C4H5N3O5 (Cmc21): calculated and measured properties

Volume: expt.: 9.65 Å³/atom (150 K, diffraction) | calculated: r²SCAN+rVV10 9.15 Å³/atom